{"compound": "AuCu3-type YIn3", "space_group": "Pm-3m, no. 221", "method": "DFT-PBEsol", "resistivity at 300 K of a square wire 8 nm wide [μΩ cm]": 27.9}
{"compound": "LaRh6Be4", "space_group": "P-6m2, no. 187", "method": "DFT-r2SCAN", "volume [Å³ per atom]": 13.3}
{"compound": "KI2O5F", "space_group": "Cm, no. 8", "method": "r²SCAN+rVV10", "lowest optical vibration at Γ [cm⁻¹]": 44, "highest vibration at Γ, with the longitudinal shift [cm⁻¹]": 871, "mean frequency of the polar vibrations [cm⁻¹]": 107}
{"compound": "hexagonal Li3Sb", "experimental value": "density 2.98 g/cm³ (α, from unit cell); Li3Sb (Fm-3m): smallest direct gap 3.1 eV (film, optical)", "method": "DFT-HSE06", "calculated least direct gap [eV]": 2.49, "density [g/cm³]": 3.04, "energy above competing phases [meV/atom]": -83}
{"compound": "Cs2Mo3S3", "space_group": "P-6m2, no. 187", "method": "r²SCAN+rVV10", "density [g/cm³]": 5.38, "energy above competing phases [meV/atom]": 74, "cohesive energy [eV/atom]": 4.49, "states at Fermi level [per eV per atom]": 0.39}
{"compound": "Hg3PoF6", "space_group": "R-3", "method": "optB86b-vdW", "volume [Å³ per atom]": 19.3}
{"compound": "CsHgCl3", "space_group": "P3221, no. 154", "method": "r²SCAN+rVV10", "calculated band gap [eV]": 1.54}
{"compound": "WTeBr4", "space_group": "I4, no. 79", "method": "r²SCAN+D4", "volume [Å³ per atom]": 34.0}
{"compound": "ThAlSi2", "space_group": "P-3m1", "method": "DFT-r2SCAN", "energy of formation [eV per atom]": -0.47}
{"compound": "cubic CdO2", "space_group": "Pa-3, no. 205", "method": "DFT-r2SCAN", "calculated least direct gap [eV]": 1.95}
{"compound": "CsLuGaF7", "space_group": "P4mm", "method": "DFT-r2SCAN", "energy of formation [eV per atom]": -3.46}
{"compound": "Ga2SnS5", "space_group": "Imm2, no. 44", "method": "DFT-r2SCAN", "energy of formation [eV per atom]": -0.65}
{"compound": "ZrNI", "space_group": "I-4m2, no. 119", "method": "r²SCAN+rVV10, harmonic", "lowest optical phonon at Γ (negative if imaginary) by r2SCAN [cm⁻¹]": 23, "highest phonon at Γ without the LO shift by r2SCAN [cm⁻¹]": 645, "lowest phonon among the waves that double the cell (negative if imaginary) by r2SCAN [cm⁻¹]": -28, "most imaginary phonon (negative, or 0 if there is none) by r2SCAN [cm⁻¹]": -28, "top of the phonon spectrum by r2SCAN [cm⁻¹]": 767}
{"compound": "Mg5HgGa3Al", "space_group": "P4mm", "method": "r²SCAN, for the best-conducting or the mean polarisation", "energy of the lowest plasmon for the best-conducting or the mean polarisation [eV]": 12.94}
{"compound": "KGa2I3Br4", "space_group": "Cm", "method": "r²SCAN+rVV10", "density [g/cm³]": 3.91, "energy above competing phases [meV/atom]": 54, "cohesive energy [eV/atom]": 2.70}
{"compound": "Sc4H7", "space_group": "P-43m", "method": "DFT-r2SCAN", "energy of formation [eV per atom]": -0.70}
{"compound": "TaWSi4", "space_group": "P4/mmm", "method": "DFT-r2SCAN", "width of the hyperbolic range of photon energy [eV]": 0.00, "chroma C*": 4, "lightness L*": 75, "redness a*": -4, "yellowness b*": -2, "least plasma energy over polarisations [eV]": 2.46}
{"compound": "Ruddlesden–Popper Cs2SnI4", "method": "an independent-particle absorption spectrum (r²SCAN+rVV10, shifted to HSE06's gap)", "birefringence at 589 nm": 0.357, "refractive index at 589 nm": 2.42, "calculated height of the onset of absorption above the band gap [eV]": 0.00}
{"compound": "Ca2GaSbO6", "space_group": "P21/c, no. 14", "method": "DFT-r2SCAN", "density [g/cm³]": 5.33, "energy above competing phases [meV/atom]": -2, "cohesive energy [eV/atom]": 5.15}
{"compound": "Na4MgCr3O12", "space_group": "Cc, no. 9", "method": "DFT-r2SCAN", "density [g/cm³]": 2.96, "energy above competing phases [meV/atom]": -3, "cohesive energy [eV/atom]": 4.66}
{"compound": "ZnBN", "space_group": "R-3m, no. 166", "method": "r²SCAN+rVV10", "width of the clear window above the lowest plasmon [eV]": 0.11, "width of the hyperbolic range of photon energy [eV]": 1.53, "chroma C*": 18, "lightness L*": 62, "redness a*": -6, "yellowness b*": -17}
{"compound": "KNaSbF7", "space_group": "P3, no. 143", "method": "r²SCAN+rVV10", "density [g/cm³]": 2.99, "energy above competing phases [meV/atom]": 138, "cohesive energy [eV/atom]": 3.82}
{"compound": "ZrTe", "space_group": "P-6m2, no. 187", "method": "r²SCAN+D4", "rise of pressure for each kelvin at fixed volume and 300 K by r2SCAN [MPa/K]": 2.51}
{"compound": "Cs3AgAuI5", "space_group": "Cc, no. 9", "system": "gap: HSE06, wavelength: 1550, thickness: 500", "method": "r²SCAN+rVV10", "calculated Kane energy of the transition across the least direct gap [eV]": 0.31}
{"compound": "A15 Zr3Sn", "space_group": "Pm-3n, no. 223", "method": "DFT-PBEsol", "resistivity at 300 K of a square wire 8 nm wide [μΩ cm]": 95.7}
{"compound": "Rb3KPd2O4", "space_group": "Pmm2, no. 25", "method": "DFT-r2SCAN", "density [g/cm³]": 5.44, "energy above competing phases [meV/atom]": 4, "cohesive energy [eV/atom]": 3.40}
{"compound": "Ca4Cu3In2P5", "space_group": "P-6m2, no. 187", "method": "DFT-HSE06", "calculated least direct gap [eV]": 1.14, "density [g/cm³]": 4.20, "energy above competing phases [meV/atom]": -1}
{"compound": "defect chalcopyrite CdGa2Te4", "space_group": "I-4, no. 82", "method": "r²SCAN's bands and phonons, by Fröhlich's formula", "Fröhlich coupling α of the more strongly coupled carrier, with r2SCAN's phonons": 0.50}
{"compound": "InSiHS", "space_group": "P-3m1", "method": "r²SCAN+rVV10", "density [g/cm³]": 3.42, "energy above competing phases [meV/atom]": 36, "cohesive energy [eV/atom]": 3.54}
{"compound": "CaInSe2", "space_group": "P4/nmm, no. 129", "method": "DFT-PBEsol", "net moment [μB per atom]": 0.00}
{"compound": "LiHf2N3", "space_group": "Cmcm, no. 63", "method": "DFT-HSE06", "net moment [μB per atom]": 0.00}
{"compound": "ThRhH6", "space_group": "R-3m, no. 166", "method": "DFT-r2SCAN", "net moment [μB per atom]": 0.00}